First-principles data

Formula, Symmetry, System, expt., Method, Remark, Result
rhombohedral Y3ScO6, #148, -, -, DFT-PBE, -, formation enthalpy -3.67 eV per atom
TaSbSe5, I4mm, -, -, TPSS, -, DOS within ~0.2 eV of EF 0.430 states/eV per atom
cubic Rb3Bi, #225, external pressure of 2 GPa, -, DFT-PBEsol, -, harmonic average of the effective mass of holes over crystal directions 0.687 m_e
monoclinic CuGaSSe, #9, external pressure of 8 GPa, -, DFT-PBEsol, -, lattice parameter a 7.466 angstrom; cell parameter along the b axis 7.466 angstrom; unit-cell parameter c 6.403 angstrom; density ρ 5.561 g/cm^3; mean NN distance 2.237 angstrom; d_min(S–first shell) 2.186 angstrom
inverse perovskite Sc3InN, -, -, volume 17.60 Å³/atom (diffraction), DFT-PBEsol, -, V/N 17.2 Å3/atom
trigonal MgHgSe2, #156, -, -, HSE06@PBE, -, calculated minimum vertical band gap 1.112 eV
monoclinic ScGa2Al3N6, #8, -, -, HSEsol, -, calculated VBM–CBM gap 4.42 eV
InGaSe2, -, "2D slab, in the InGaS2 lattice", -, DFT (r2SCAN), doubtful, CBM depth below vacuum 3.58 eV
PbFCl-type yttrium oxychloride, -, +4.5% equibiaxial strain in (110), -, DFT-PBE, -, lowest zone-center optical phonon frequency (negative if imaginary) 36.21 cm-1; average high-frequency dielectric constant 4.102; directionally averaged long-wavelength refractive index 2.025
trigonal In3AlGa2P6, #157, -, -, PBE+D4, -, V/N 22.9 Å3/atom
monoclinic HfTiGe2Si2, #5, -, -, SevenNet-0 (machine-learned potential), -, V/N 16.0 Å3/atom
trigonal WTaSTe3, #156, -, -, revTPSS, -, DOS within ~0.2 eV of EF 0.738 states/eV per atom
germanium selenide, -, "2D slab, uniaxial ε = +4.8% along the shortest lattice translation", -, DFT (LDA), "doubtful: the k-points may have missed a band edge, or a crossing of bands", CBM depth below vacuum 3.99 eV
tetragonal Mg3ZnO4, #123, external pressure of 2.5 GPa, -, DFT-PBE, -, calculated minimum vertical band gap 3.359 eV
tetragonal SnZr2CGe2, #119, -3% equibiaxial strain in (001), -, DFT-PBE, -, DOS within ~0.2 eV of EF 0.452 states/eV per atom; mean in-plane stress (negative in compression) -1.696 GPa
monoclinic GeSi3, #8, uniaxial strain ∥ [100]: -0.75%, -, HSE06@PBE, -, calculated VBM–CBM gap 1.03 eV
monoclinic In4Ga2PAs5, #5, -, -, DFT-PBE, -, V/N 27.3 Å3/atom
tetragonal copper indium oxide, #99, -, -, DFT-PBE, -, lattice parameter a 3.996 angstrom; density ρ 6.646 g/cm^3; mean NN distance 2.073 angstrom
orthorhombic SnGeO4, #30, "biaxially strained by +3% in the (001) plane, cell otherwise fixed", -, revTPSS, -, harmonic average of the effective mass of holes over crystal directions 1.911 m_e
fcc Y, Fm-3m, -, Y (P63/mmc): bulk modulus 40.7 GPa, DFT (r2SCAN), -, bulk modulus 38 GPa
CsKAgScCl6, F-43m, -, -, r2SCAN+rVV10, doubtful, average electron effective mass 2.92 m_e
trigonal Hg6SSe4Te, #156, -, -, DFT-PBE, -, bulk modulus 41 GPa
tetragonal Sb2TiScO6, #87, external pressure of 12 GPa, -, DFT (LDA), -, lattice parameter a 5.317 angstrom; unit-cell parameter c 7.873 angstrom; density ρ 6.451 g/cm^3; mean NN distance 2.014 angstrom; average Sc-site bond length (6 nearest neighbors) 2.025 angstrom
rhombohedral KLiTa2O6, #146, -, -, DFT-PBE, -, average electron effective mass 0.65 m_e